Task: estimate the AM05 result for the (11-20) surface of ScZn2Te3H (space group P-6m2) (5.8 Å film) (remark: doubtful: it includes the strain energy of another functional's geometry).
Answer: surface energy 0.41 J/m2

Task: estimate the r²SCAN result for a neutral Ga vacancy (next to 2 N) in Ga3AlN2P2 (space group Cm) (32-atom cell).
Answer: largest shift of a host atom 0.569 Å

Q: What does revPBE give for Sb on the Ti site (SbTi) (site 1 of 2) in BaSr2Ti3O9 (space group P-3m1, trigonal) (1 in every 9 substituted) (remark: doubtful)?
A: The net spin moment of the cell is 0.001 μB and the largest spin moment on one atom is 0.000 μB.

Q: What does PET-OMAD-S (machine-learned potential) give for N substituting for C (site 1 of 5) in 15R-SiC (space group R3m) (1 in 20)?
A: The substitution energy is -1.45 eV.

Q: What does GGA-PBE give for ZrNbN2 (11-20) (space group P-6m2, hexagonal) (4.6 Å thick layer)?
A: The surface energy is 2.28 J/m2.

Q: What does GGA-PBE give for TiIrO4 (010) (space group Cmmm, orthorhombic) (9.7 Å thick layer) (remark: doubtful: it includes the strain energy of another functional's geometry)?
A: The surface energy is 0.86 J/m2.

Task: estimate the GGA-PBE result for Ge on the Ga site (GeGa) in InGaO3 (space group R32, rhombohedral) (dopant: Ge, 25%).
Answer: lattice constant a 5.386 Å, lattice constant c 14.16 Å, mean distance from the doped site to its 6 nearest neighbours 2.002 Å and change in volume per atom 1.806 %

Task: estimate the vdW-DF-C09 result for cuprite cuprous oxide (111) (7.3 Å thick layer) (remark: doubtful: it includes the strain energy of another functional's geometry).
Answer: surface energy 1.18 J/m2

Q: What does r²SCAN give for a neutral vacant La site (VLa) in LaIr3Ge2 (space group P6/mmm, hexagonal) (36 atoms per supercell)?
A: The mean outward shift of the defect site's first shell of neighbours is -0.023 Å and the largest shift of a host atom is 0.309 Å.

Q: What does r²SCAN give for Ge on the As site (GeAs) (site 4 of 5) in Al7P2As5 (space group R3m, rhombohedral) (1 in every 15 substituted) (remark: doubtful: the moment doesn't fit the electron count, so bands are partly filled on this k-mesh)?
A: The net spin moment of the cell is 0.556 μB and the largest spin moment on one atom is 0.070 μB.

Task: estimate the GGA-PBE result for a (111)-oriented slab of MnNi3 (≈8 Å thick, Ni → Co substitution at the outermost Ni sites).
Answer: work function 4.98 eV

Task: estimate the GGA-PBE result for the (001) surface of Na (space group Pm-3n) (7.5 Å film).
Answer: work function 2.57 eV
Experimentally, Na (Im-3m) has a work function of 2.75 eV (very pure sample).

Q: What does r²SCAN give for AlBN2 (space group R3m)?
A: The lattice constant a is 2.848 Å and the lattice constant c is 27.90 Å.

Q: What does LDA give for CoNiTi2O6 (space group R3, rhombohedral)?
A: The magnetic moment is 0.50 μB/atom.

Q: What does GGA-PBE give for lanthanum yttrium oxide (11-20) (space group P-3m1, trigonal) (5.6 Å thick layer) (remark: doubtful: it includes the strain energy of another functional's geometry)?
A: The surface energy is 1.16 J/m2.

Task: estimate the r2SCAN+rVV10 result for a sheet of CoC2N2S2 (space group C2/m) (1 layer).
Answer: mean distance to the nearest neighbour 1.400 Å, height between the outermost atoms 3.010 Å, lattice constant a 3.571 Å and lattice constant b 10.21 Å

Task: estimate the GGA-PBE result for a neutral N interstitial in TiNb2CN2 (space group I4mm) (30-atom cell).
Answer: largest shift of a host atom 0.443 Å

Task: estimate the GGA-PBEsol result for W2GeSi3 (space group Cmmm, orthorhombic).
Answer: density of states within about 0.4 eV of the Fermi level 0.162 states/eV per atom

Task: estimate the GGA-PBEsol result for a neutral vacant Y site (VY) (site 1 of 2) in a sheet of Y2C2IBr (24 atoms per supercell).
Answer: density of states within about 0.4 eV of the Fermi level 0.226 states/eV per atom

Q: What does PBE0@PBE give for a neutral O vacancy (next to 3 Al) in GaAlO3 (space group Cm) (30-atom cell)?
A: The calculated widest gap near the Fermi level is 3.521 eV and the calculated gap between filled and empty levels is 3.521 eV.
As measured, GaAlO3 (alloy, R-3c) has a band gap of 6.45 eV (film, XPS energy-loss onset).

Q: What does GGA-PBE give for Sc2AlN3 (space group Immm, orthorhombic)?
A: The lattice constant a is 3.085 Å, the lattice constant b is 4.466 Å and the lattice constant c is 9.236 Å.

Task: estimate the GGA-PBEsol result for Co3Ir (space group Pm-3m, cubic).
Answer: volume 11.2 Å³/atom

Task: estimate the GGA-PBE result for SnGeSiN4 (010) (space group P2_1/m, monoclinic) (7.8 Å thick layer).
Answer: electron affinity 5.25 eV

Q: What does rev-vdW-DF2 give for a two-dimensional crystal of PdNb2S3Se3 (space group Cm, monoclinic) (1-layer)?
A: The density of states within about 0.2 eV of the Fermi level is 0.192 states/eV per atom.